Simulation summary

1. Al2 Ga4 O9 [C2/m]: HSE06 computed least direct gap 4.91 eV, computed band gap with spin-orbit coupling 4.79 eV, density 5.18 g/cm³, energy above competing phases 22 meV/atom
2. Rb2GeS3 [C2/m]: HSE06 computed least direct gap 3.48 eV, computed band gap with spin-orbit coupling 3.39 eV
3. Al1 As2 Li1 Rb2 [Ibam]: HSE06+D3 computed least direct gap 2.63 eV, computed band gap with spin-orbit coupling 2.45 eV, density 3.98 g/cm³, energy above competing phases -68 meV/atom
4. β-tin(II) selenide [Cmcm]: HSE06 computed least direct gap 0.66 eV, computed band gap with spin-orbit coupling 0.49 eV [lab value: SnSe (orthorhombic layered Pmcn, Pnma): smallest direct gap = 1.05 eV (300 K, polarised white-light reflection/transmission); SnSe (orthorhombic, Pnma): band gap = 0.9 eV]
5. LiCuMgSiS4 [P21]: HSE06 computed least direct gap 3.61 eV